DFT results

[hybrid DFT (HSE06)] cubic PbZrO₃ (Pm3̄m): calculated smallest direct band-gap energy Eg,dir = 3.48 eV
[hybrid DFT (HSE06)] defect chalcopyrite ZnAl₂Te₄: calculated smallest direct band-gap energy Eg,dir = 2.53 eV
[hybrid DFT (HSE06)] SrI2 (Pnma): calculated smallest direct band-gap energy Eg,dir = 4.46 eV
[r2SCAN+rVV10] RbOCN (Ama2): calculated smallest direct band-gap energy Eg,dir = 5.23 eV
[hybrid DFT (HSE06)] Sr₃Al₂P₄ (C2/c): calculated smallest direct band-gap energy Eg,dir = 1.97 eV, theoretical density = 3.27 g cm⁻³, decomposition energy (negative if stable) = -45 meV per atom
[hybrid DFT (HSE06)] LiB (Pn-3m): calculated smallest direct band-gap energy Eg,dir = 1.63 eV
[hybrid DFT (HSE06)] RaZn2As2 (I4/mmm): calculated smallest direct band-gap energy Eg,dir = 0.95 eV
[hybrid DFT (HSE06)] NaLi₂TaTe₄ (P4̄2m): calculated smallest direct band-gap energy Eg,dir = 2.69 eV
[hybrid DFT (HSE06)] Na₂CuInBr₆ (R3): calculated smallest direct band-gap energy Eg,dir = 2.64 eV
[DFT (PBE)] Cs₂PbBr₆ (Fm3̄m): calculated smallest direct band-gap energy Eg,dir = 0.46 eV
[hybrid DFT (HSE06)] RbAgBr₃ (P2₁/c): calculated smallest direct band-gap energy Eg,dir = 1.21 eV
[hybrid DFT (HSE06)] CuAu₂TaTe₄ (P4̄2m): calculated smallest direct band-gap energy Eg,dir = 1.83 eV
[hybrid DFT (HSE06)] RbPbBr₃ (Pnma): calculated smallest direct band-gap energy Eg,dir = 4.28 eV
[hybrid DFT (HSE06)] Cs₂ThF₆ (Fm3̄m): calculated smallest direct band-gap energy Eg,dir = 8.17 eV, theoretical density = 4.32 g cm⁻³, decomposition energy (negative if stable) = 124 meV per atom
[r2SCAN0] NaEr(SO4)2 (P21/m) (remark: 4f levels left out): calculated smallest direct band-gap energy Eg,dir = 9.16 eV
[PBE0] calcite-type BaCO₃: calculated smallest direct band-gap energy Eg,dir = 6.75 eV, theoretical density = 3.84 g cm⁻³ [expt.: BaCO3 (witherite, Pnma): density = 4.29 g/cm³]
[hybrid DFT (HSE06)] ZnHfN₂ (R3̄m): calculated smallest direct band-gap energy Eg,dir = 3.82 eV, theoretical density = 10.12 g cm⁻³, decomposition energy (negative if stable) = 96 meV per atom
[DFT (r2SCAN)] Ruddlesden–Popper Li₂SrNb₂O₇ (I4/mmm): calculated smallest direct band-gap energy Eg,dir = 2.48 eV
[hybrid DFT (HSE06)] KMg₄P₃ (R3̄m): calculated smallest direct band-gap energy Eg,dir = 2.17 eV
[hybrid DFT (HSE06)] PdPS (Cmc2₁): calculated smallest direct band-gap energy Eg,dir = 1.68 eV [expt.: PdPS (Pbcn): optical gap = 1.38 eV (single crystal, 298 K, optical transmission)]
[r2SCAN+rVV10] K2CrP2 (Ibam): calculated smallest direct band-gap energy Eg,dir = 0.31 eV
[DFT (PBE)] CuNbO₃ (C2/m): calculated smallest direct band-gap energy Eg,dir = 1.12 eV [expt.: smallest direct gap = 2.09 eV (powder, diffuse reflectance)]
[hybrid DFT (HSE06)] TlHg2GaSe4 (I222): calculated smallest direct band-gap energy Eg,dir = 2.42 eV
[hybrid DFT (HSE06)] TlTbTe₄ (P4/nbm) (remark: 4f levels left out): calculated smallest direct band-gap energy Eg,dir = 1.61 eV